Computed values

* Hg$_{3}$Cd$_{2}$Se$_{2}$Te$_{3}$ in No. 8, (010) slab, 6.9 Å thick: PBE+D4 calculated energy band gap 1.17 eV
* corundum-type gallia, (0001) slab, 4.5 Å thick: PBE0@PBE calculated energy band gap 4.68 eV; vs experiment: bulk Ga2O3 (α, corundum, R-3c): band gap = 5.1 eV
* trimagnesium diphosphide in No. 164, (11$\bar{2}$0) slab, 12.4 Å thick: optB88-vdW calculated energy band gap 0.92 eV; vs experiment: bulk Mg3P2 (Ia-3): band gap = 1.6 eV (approximate value)
* ZrHfS$_{2}$Se$_{2}$ in No. 8, 2D form, N = 3 layers: GLLB-SC calculated energy band gap 1.15 eV
* AlGaNAs in No. 156, (11$\bar{2}$0) slab, 5.4 Å thick: r²SCAN calculated energy band gap 0.76 eV
* InSc$_{2}$N$_{3}$ in No. 12: PBE calculated energy band gap 1.00 eV
* B$_{2}$PN in No. 115: GW (G0W0@PBE) calculated energy band gap 1.32 eV
* zinc-blende ZnS in F-43m, (110) surface, 11.6 Å film: HSE06@PBE calculated energy band gap 3.41 eV; vs experiment: bulk ZnS (sphalerite, F-43m): band gap = 3.6 eV
* Zr3Ti5N4 in Amm2: PBE calculated energy band gap 0.00 eV
* Sn$_{2}$Ag$_{2}$Co in No. 187, (11$\bar{2}$0) slab, 6.6 Å thick: PBE calculated energy band gap 0.00 eV
* Bi$_{2}$STe$_{2}$, 2D form: PBEsol calculated energy band gap 0.88 eV
* CoFeSi$_{4}$ in No. 12, (001) slab, 19.3 Å thick: PBEsol (remark: doubtful) calculated energy band gap 0.00 eV
* NiAs-type SnIr, (10$\bar{1}$0) slab, 6.9 Å thick: PBEsol calculated energy band gap 0.00 eV
* Zn$_{2}$Mg$_{3}$O$_{5}$ in No. 12, (100) slab, 8.7 Å thick: PBEsol (remark: doubtful: the gap is so narrow that the bands may be crossed or inverted) calculated energy band gap 0.11 eV
* Ga$_{2}$NAs in No. 160, (11$\bar{2}$0) slab, 5.4 Å thick: PBEsol calculated energy band gap 0.35 eV
* MgZn3O4 in Pm-3m: HSE06 calculated energy band gap 2.74 eV; vs experiment: Mg0.25Zn0.75O (alloy, wurtzite, P63mc): band gap = 3.8 eV (film, 300 K, optical absorption)
* Sc$_{2}$GaIn$_{3}$N$_{6}$ in No. 8: rSCAN calculated energy band gap 1.60 eV
* beta-carborundum: GW (G0W0@PBE) calculated energy band gap 2.21 eV; vs experiment: band gap = 2.3 eV
* Hf4WC5 in Immm: PBE calculated energy band gap 0.00 eV
* cubic perovskite KMnF3 in Pm-3m: PBEsol calculated energy band gap 1.26 eV
* TiWGe2Si2 in F222, (110) surface, 8.2 Å film: PBE calculated energy band gap 0.00 eV
* GaTeCl in Pnnm, sheet, 2 layers: PBE+D3 calculated energy band gap 2.32 eV
* Zn$_{2}$CdMg$_{2}$S$_{5}$ in No. 160: PBEsol calculated energy band gap 1.71 eV
* SnPtS in No. 198, (001) slab, 12.2 Å thick: PBE calculated energy band gap 0.00 eV
* CdH$_{2}$ in No. 225: HSE06 calculated energy band gap 0.00 eV
* anhydrite (CaSO4) in Cmcm: HSE06 calculated energy band gap 8.11 eV
* GaAlSb$_{2}$ in No. 115: PBE0 calculated energy band gap 1.78 eV
* indium(III) arsenide, (110)-oriented film, ca. 11 Å thick: LDA calculated energy band gap 0.54 eV
* BaSn in Cmcm: PBE calculated energy band gap 0.00 eV
* Sn$_{2}$GeSe$_{6}$ in No. 12: PBEsol+D3(BJ) calculated energy band gap 0.00 eV
* Al$_{4}$PAs$_{2}$Sb in No. 160: HSEsol calculated energy band gap 1.11 eV
* SiGe3O8 in P3m1: rSCAN calculated energy band gap 3.83 eV